Simulation summary

- V3Cr (P4/mmm): LDA (VWN) D(E) averaged from about 0.4 eV below to about 0.4 eV above EF 1.348 states/eV per atom
- MnSn₂ intermetallic (No. 140): DFT-LDA D(E) averaged from about 0.4 eV below to about 0.4 eV above EF 0.683 states/eV per atom, spin polarization P close to the Fermi level -23.06 %, largest single-site spin moment (m_max) 2.031 μB; vs expt.: ordered moment = 2.33 μB (for Mn)
- barium gold germanide BaAuGe₂ (No. 63), (100) facet, 11.8 Å film: DFT (r2SCAN) WF 3.3 eV
- calcium copper zinc antimonide Ca₃Cu₂Zn₂Sb₄ (No. 164): TASK D(E) averaged from about 0.4 eV below to about 0.4 eV above EF 0.025 states/eV per atom
- Mg₂ZnS₂Se(110) (No. 36), 12.0 Å film: vdW-DF-cx computed smallest valence-to-conduction band gap at the same k-point 3.100 eV
- La2Pt8Cu2Al3Ga (Pm): DFT (PBEsol) ΔEf -0.8 eV/atom
- La2YNi (P4mm), (110) surface, 7.4 Å film: SOGGA (remark: doubtful: it includes the strain energy of another functional's geometry) surface energy γ 1.0 J/m^2
- ZrCu3 (P63/mmc), (10-10) surface, 9.7 Å film: PET-MAD-S 1.6 (machine-learned potential) surface energy γ 1.7 J/m^2
- Au₂CuSn₄ intermetallic (No. 12), (001) facet, 11.7 Å film: hybrid DFT (HSE06) (remark: doubtful: it includes the strain energy of another functional's geometry) surface energy γ 0.6 J/m^2
- Mg₅Pt₆Ni intermetallic (No. 71), neutral B interstitial defect (Bᵢ), 36-atom cell: DFT (r2SCAN) largest displacement of a host atom 0.345 Å
- LaOH(110) (No. 216), 9.9 Å film: hybrid DFT (HSE06) separation of the film's two opposite outermost atomic planes 8.534 Å, minimum distance between any two atoms 2.298 Å
- zirconium aluminum phosphide Zr₆Al₂P (No. 189), neutral Zr interstitial (Zrᵢ), 27-atom cell, from the pure elements: DFT (r2SCAN) defect formation energy 2.5 eV
- tin telluride Sn₃Te (No. 123): optPBE-vdW D(E) averaged from about 0.4 eV below to about 0.4 eV above EF 0.449 states/eV per atom
- Sr2IrGe (Amm2): DFT (PBEsol) a-axis lattice constant 4.298 Å, cell length b 4.690 Å, unit cell dimension c 10.80 Å
- AgZnGa (P3m1): HSE03 average volume per atom 17 Å³ per atom
- Ag₂Te₂S (No. 2): DFT-LDA D(E) averaged from about 0.4 eV below to about 0.4 eV above EF 0.395 states/eV per atom
- Zn₂GeSiAs₄ (No. 121), Al-for-Si substitution (AlSi), 1 in 4: DFT (r2SCAN) a-axis lattice constant 5.565 Å, unit cell dimension c 11.41 Å, average distance from the dopant site to its 4 nearest neighbors 2.446 Å, change in average atomic volume 0.543 %
- zinc vanadium oxide ZnV₂O₄ (No. 141): r2SCAN+D3(BJ)-ATM (remark: not the ground state) D(E) averaged from about 0.4 eV below to about 0.4 eV above EF 0.508 states/eV per atom, spin polarization P close to the Fermi level 99.66 %, largest single-site spin moment (m_max) 1.638 μB; vs expt.: ordered moment = 0.65 μB (for V, 1.8 K, neutron powder diffraction)
- Sr2CaBN3 (P4/mmm), (110) surface, 10.4 Å film: r2SCAN+SOC EA 1.4 eV
- niobium germanide NbGe₂ (No. 153), Zr-for-Nb substitution (ZrNb), 1 in 9: DFT (PBEsol) a-axis lattice constant 4.959 Å, unit cell dimension c 6.784 Å, average distance from the dopant site to its 10 nearest neighbors 2.820 Å, change in average atomic volume 1.118 %
- Ti2CoCu (Fm-3m), Zn substituting for Cu, 1 in 8: DFT (r2SCAN) D(E) averaged from about 0.4 eV below to about 0.4 eV above EF 1.087 states/eV per atom
- antifluorite Rb₂O (No. 225), neutral H interstitial defect (Hᵢ), 24-atom cell: DFT (r2SCAN) largest displacement of a host atom 0.464 Å
- Sb2Se2Te (R-3m), P substituting for Se, 1 in 14: HSE06+D3(BJ) (remark: doubtful: it includes the strain energy of another functional's geometry) substitution energy 1.2 eV
- Li₃SbNi₂O₆ (No. 12), neutral Li interstitial (Liᵢ), 36-atom cell: hybrid DFT (HSE06) (remark: doubtful) computed largest Eg near the Fermi energy 0.951 eV
- TiSn₄S₉Se (No. 8), two-dimensional (2D) nanosheet, 2 layers: r2SCAN+D3(BJ) mean distance to the closest neighbouring atom 2.532 Å, out-of-plane distance between the outermost atoms 8.943 Å, average interlayer spacing 5.959 Å
- MgGa₂ intermetallic, film with its surfaces parallel to the (0001) planes, about 10 Å thick, with Sn for the outermost Ga: TASK computed electronic band gap 0.0 eV
- calcium platinum antimonide CaPtSb (No. 62): DFT (PBEsol) D(E) averaged from about 0.4 eV below to about 0.4 eV above EF 0.394 states/eV per atom
- CuBC₄N₄ (No. 215), Ru-for-Cu substitution (RuCu), 1 in 4: r2SCAN+D3(BJ) total spin moment ms of the cell 3 μB, largest single-site spin moment (m_max) 1.819 μB
- cobalt germanide CoGe₂ (No. 140), (101) facet, 5.6 Å film: HSEsol (remark: doubtful: it includes the strain energy of another functional's geometry) surface energy γ 1.2 J/m^2
- MgRh₂ intermetallic (No. 227): optB88-vdW (remark: doubtful: it includes the strain energy of another functional's geometry) ΔEf -0.1 eV/atom
- TaNb₃Pd₈ intermetallic (No. 71): MS-B86bl computed electronic band gap 0.0 eV
- scandium gallium nitride Sc₃Ga₂N₅, film with its surfaces parallel to the (001) planes, about 8 Å thick ({110} on the underlying cubic axes), with Sb for the outermost N: DFT (r2SCAN) D(E) averaged from about 0.2 eV below to about 0.2 eV above EF 0.532 states/eV per atom